DFT results

cubic lanthanum hexaboride (LaB6) (Pm-3m) (uniaxially strained by +1% along [001]) was studied in GGA-PBEsol, where its mean density of states in a window of roughly ±0.2 eV centred on E_F equals 0.132 states/eV per atom, its energy difference ΔE with respect to the unstrained lattice equals 1.478 meV atom⁻¹ and its uniaxial normal stress (compression negative) equals 4.705 GPa.

trigonal AgCuSn2 (P-3m1) was studied in WC, where its mean density of states in a window of roughly ±0.2 eV centred on E_F equals 0.341 states/eV per atom and its average v_F equals 10.66 10⁵ m/s.

Within r2SCAN meta-GGA, cubic Ta3HfC4 (Pm-3m) (using the Ta3TiC4 cell parameters) (remark: doubtful) is found to have a mean density of states in a window of roughly ±0.2 eV centred on E_F of 0.256 states/eV per atom.

Within r2SCAN meta-GGA, Li2AgIn (F-43m) is found to have a mean density of states in a window of roughly ±0.2 eV centred on E_F of 0.310 states/eV per atom and an average v_F of 10.83 10⁵ m/s.

tetragonal aluminum (Al) (I41/amd) was studied in GGA-PBEsol, where its mean density of states in a window of roughly ±0.2 eV centred on E_F equals 0.494 states/eV per atom, its average v_F equals 13.80 10⁵ m/s, its direction-averaged ω_p equals 12.51 eV, its ω_p (basal plane) equals 12.13 eV, its unscreened plasma frequency along c equals 13.23 eV and its (ρλ)_avg over directions equals 4.789 10⁻¹⁶ Ω m². In the lab, Al (Fm-3m) shows a plasma energy of 15.3 eV (Drude fit to optical data), a plasma energy of 14.8 eV and a product of resistivity and mean free path of 7.6 10⁻¹⁶ Ω m² (single crystal, by Fuchs' model, residual resistivity against thickness). In the lab, Al (fcc, Fm-3m) shows a plasma energy of 14.75 eV (optical).

tetragonal Zr2Ga (I4/mcm) (using the Zr2Ni cell parameters) was studied in GGA-PBEsol, where its mean density of states in a window of roughly ±0.2 eV centred on E_F equals 0.807 states/eV per atom, its direction-averaged ω_p equals 4.220 eV, its ω_p (basal plane) equals 3.767 eV, its unscreened plasma frequency along c equals 5.003 eV, its (ρλ)_avg over directions equals 11.70 10⁻¹⁶ Ω m² and its in-plane ρλ product equals 14.29 10⁻¹⁶ Ω m².

hexagonal LiGaSb (P63mc) (using the LiGaGe cell parameters) was studied in WC, where its mean density of states in a window of roughly ±0.2 eV centred on E_F equals 0.448 states/eV per atom.

Within r2SCAN meta-GGA, hexagonal tantalum monocarbide (TaC) (P-6m2) (using the WC cell parameters) is found to have a mean density of states in a window of roughly ±0.2 eV centred on E_F of 0.664 states/eV per atom and an average v_F of 4.427 10⁵ m/s.